Al2GaInN4 (space group Pm, #6) by PBEsol → volume 12 Å³ per atom
Li2SiO3 (space group Cmc21) by r²SCAN → volume 10 Å³ per atom; vs lab value: volume 9.84 Å³/atom (diffraction)
O6Si2Ti (space group C222, #21) by PBE → volume 16 Å³ per atom
AlNdSi (space group I4_1md, #109) by PBE → volume 22 Å³ per atom
FeMnTa2 (space group P4/mmm, #123) by PBE → volume 14 Å³ per atom
B2 FeTi by PBEsol → volume 12 Å³ per atom; vs lab value: volume 13.18 Å³/atom (diffraction)
C4PbSi3 (space group P3m1, #156), ε_[11-20] = +0.75%, uniaxial by AM05 → volume 12 Å³ per atom
Se5Te3W4 (space group P3m1, #156) by PBE+D3(BJ) → volume 21 Å³ per atom
As2In4PSb (space group P3m1, #156), 30% unlike-species pairs, P3m1 ordering by r²SCAN → volume 29 Å³ per atom
Al2CoCu (space group Cmme, #67), biaxial ε∥ = +1.5%, (001) plane by PBE → volume 13 Å³ per atom
AlGaO3 (space group R3m, #160), biaxial ε∥ = -1%, (0001) plane by TPSS → volume 10 Å³ per atom
O4SiZr (space group Cmmm, #65) by r²SCAN+D3(BJ)-ATM → volume 10 Å³ per atom; vs lab value: O4SiZr (I41/amd): volume 10.91 Å³/atom (diffraction)